DFT results

| compound | space group | system | observed | theory | remark | result |
|---|---|---|---|---|---|---|
| Al$_3$GaIn$_2$N$_6$ | P31m | - | - | DFT-PBEsol | - | single-crystal elastic constant C13 99.25 GPa; single-crystal elastic constant C33 337.8 GPa; single-crystal elastic constant C44 74.42 GPa; ν$_{VRH}$ 0.286; empirical Vickers hardness estimate 13.13 GPa; longitudinal wave velocity of the polycrystalline aggregate 7.415 km s⁻¹ |
| zinc blende ZnO | - | +1.12% shear strain between [001] and [110] | unstrained ZnO (hexagonal, P63mc): thermal conductivity = 54 W/(m K) (300 K, mean over crystal axes) | DFT (r2SCAN) | - | isotropic average of the lattice thermal conductivity tensor at 300 K 51.56 W/(m K); directionally averaged lattice thermal conductivity at 300 K without isotope scattering 57.77 W/(m K) |
| Ca$_2$BaSeO$_6$ | R$\bar{3}$ | +2% biaxial strain in the (0001) plane, other dimensions held | - | PBE0 | - | calculated direct band gap 5.425 eV; strain energy E$_s$ 9.004 meV/atom; direction-averaged in-plane stress σ$_{ip}$ (positive for tension) 4.817 GPa |
| Au3In | Pmmn | +0.75% biaxial strain in the (001) plane | unstrained Au3In (Pmmn): volume = 17.98 Å³/atom (diffraction) | DFT (r2SCAN) | - | cell volume per atom 18.5 Å³/atom |
| gahnite (Al$_2$ZnO$_4$) | - | -2.25% uniaxial strain along [111] | unstrained Al2ZnO4 (gahnite, Fd-3m): refractive index = 1.82 (single crystal, at 589 nm) | DFT (r2SCAN) | - | wavenumber of the lowest-lying optical phonon at the Brillouin zone centre (negative if imaginary) 194.3 cm⁻¹; ε$_∞$ (isotropic average) 3.215; mean long-wavelength refractive index 1.793; extraordinary minus ordinary refractive index -0.015 |
| ordered Mg$_{0.25}$Zn$_{0.75}$O | I$\bar{4}$2m | +1% uniaxial strain along [100], other dimensions held | Mg0.25Zn0.75O (alloy, wurtzite, P63mc): band gap = 3.8 eV (film, 300 K, optical absorption) | GW (G0W0@HSE06) | - | calculated direct band gap 3.764 eV |
| AlInAg$_2$O$_4$ | P$\bar{3}$m1 | - | - | PBEsol on HSE06 bands + spin-orbit coupling | - | spherically averaged electron mobility μ$_n$ (300 K) 236.1 cm²/(V s); electron mobility (⊥ c, 300 K) 195.7 cm²/(V s); μ$_e$,∥c (300 K) 316.9 cm²/(V s) |
| ordered Mg$_{0.5}$Cd$_{0.5}$Se | R3m | - | - | DFT-PBEsol | - | wavenumber of the lowest-lying optical phonon at the Brillouin zone centre (negative if imaginary) 41.85 cm⁻¹; isotropic average of the lattice thermal conductivity tensor at 300 K 6.916 W/(m K); lattice thermal conductivity perpendicular to the c axis at 300 K 7.412 W/(m K); c-axis κ$_{lat}$ at 300 K 5.924 W/(m K); directionally averaged lattice thermal conductivity at 300 K without isotope scattering 7.120 W/(m K) |
| InPd$_2$Zr | Fm$\bar{3}$m | - | - | PET-OMAD-S (machine-learned potential) | - | formation enthalpy -0.73 eV atom⁻¹ |
| Sn$_2$Ag$_4$S$_2$Te$_3$Se | P1 | - | - | HISS | - | cell volume per atom 29.2 Å³/atom |
| Ni$_2$PdTaGe$_2$ | P4mm | - | - | DFT-PBEsol | - | v$_t$ (polycrystal) 2.289 km s⁻¹; Θ$_D$ (elastic) 320.3 K |
| In2ZrN2 | R-3m | - | - | r2SCAN+D3(BJ) | - | formation enthalpy -0.72 eV atom⁻¹ |
| SnLa$_2$MgO$_6$ | R$\bar{3}$ | - | - | SCAN | - | cell volume per atom 12.8 Å³/atom |
| ordered K$_{0.75}$Rb$_{0.25}$Br | Cmmm | on the lattice of K3RbCl4 | - | hybrid DFT (HSE06) | - | calculated energy band gap 5.82 eV |
| Cu$_3$Ru$_2$Mo$_3$ | P$\bar{4}$m2 | - | - | DFT-PBEsol | without LO-TO splitting | ω$_{max}$(Γ) 238 cm⁻¹ |
| RhV | Cmmm | +0.8% uniaxial strain along [001] | - | SevenNet-l3i5 (machine-learned potential) | - | wavenumber of the lowest-lying optical phonon at the Brillouin zone centre (negative if imaginary) 79.94 cm⁻¹ |
| ordered ZnS$_{0.2}$Se$_{0.8}$ | I$\bar{4}$m2 | - | - | DFT (r2SCAN) | - | wavenumber of the lowest-lying optical phonon at the Brillouin zone centre (negative if imaginary) 55.37 cm⁻¹; isotropic average of the lattice thermal conductivity tensor at 300 K 14.47 W/(m K); lattice thermal conductivity perpendicular to the c axis at 300 K 15.97 W/(m K); directionally averaged lattice thermal conductivity at 300 K without isotope scattering 15.11 W/(m K) |
| W$_2$RuN$_3$ | Cm | - | - | DFT-PBEsol | - | bulk modulus K 317 GPa |
| Be$_2$LiNaP$_2$ | P$\bar{3}$m1 | - | - | MACE-MPA-0 (machine-learned potential) | - | bulk modulus K 60 GPa |
| antifluorite K$_2$S | - | +1% uniaxial strain along [111] | - | PET-OMAD-S (machine-learned potential) | - | isotropic average of the lattice thermal conductivity tensor at 300 K 3.348 W/(m K); lattice thermal conductivity perpendicular to the c axis at 300 K 3.384 W/(m K); c-axis κ$_{lat}$ at 300 K 3.275 W/(m K); directionally averaged lattice thermal conductivity at 300 K without isotope scattering 3.370 W/(m K) |
| Zn$_7$S$_5$SeTe | R3m | - | - | DFT (LDA) | doubtful: it includes the strain energy of another functional's geometry | formation enthalpy -0.54 eV atom⁻¹ |
| Cu2InGaTe4 | I-42m | +0.5% biaxial strain in the (001) plane | - | r2SCAN+D3(BJ)-ATM+SOC | - | strain energy E$_s$ 0.301 meV/atom; direction-averaged in-plane stress σ$_{ip}$ (positive for tension) 0.334 GPa |
| Lu2Ni2Al | Immm | - | - | optB88-vdW | doubtful: it includes the strain energy of another functional's geometry | formation enthalpy -0.62 eV atom⁻¹ |
| Hf2Co | P-3m1 | - | Hf2Co (E9_3, Fd-3m): band gap = 0 eV (a metal, no gap) | hybrid DFT (HSE06) | doubtful | calculated energy band gap 0.00 eV |
| Al$_6$Ca$_4$O$_{13}$ | I$\bar{4}$3m | - | - | DFT (LDA) | doubtful: it includes the strain energy of another functional's geometry | formation enthalpy -3.38 eV atom⁻¹ |
| NbTiHf$_2$N | P4/mmm | - | - | hybrid DFT (HSE06) | - | electronic density of states near the Fermi level (within about 0.2 eV) 0.428 states/eV per atom |
| GaAgPt$_2$ | P4/mmm | - | - | PET-OMAD-S (machine-learned potential) | - | Hill-averaged shear modulus G$_H$ 57.56 GPa; Young's modulus E in the Hill approximation 155.9 GPa; single-crystal elastic constant C11 281.4 GPa; single-crystal elastic constant C12 117.2 GPa; single-crystal elastic constant C13 147.0 GPa; single-crystal elastic constant C33 222.3 GPa |
| Mo$_6$V | R$\bar{3}$m | - | - | DFT-PBEsol | - | bulk modulus K 271 GPa |
| SrBaFr$_2$F$_6$ | Fm$\bar{3}$m | -2% biaxial strain in the (111) plane | - | HISS | - | calculated direct band gap 8.350 eV; strain energy E$_s$ 0.992 meV/atom; direction-averaged in-plane stress σ$_{ip}$ (positive for tension) -0.509 GPa |
| Co$_3$Pt$_2$ | R$\bar{3}$m | on the lattice of Pt2Cu3 | - | optB88-vdW | - | calculated energy band gap 0.00 eV |
| Ga$_2$S$_3$ | C2/m | - | - | MACE-MPA-0+D3(BJ) (machine-learned potential) | - | wavenumber of the lowest-lying optical phonon at the Brillouin zone centre (negative if imaginary) 49.68 cm⁻¹ |
| 4H-SiC | P63mc | +2.4% uniaxial strain along [11-20] | unstrained SiC (4H, P63mc): band gap = 3.26 eV (below 5 K) | hybrid DFT (HSE06) | - | calculated energy band gap 2.94 eV |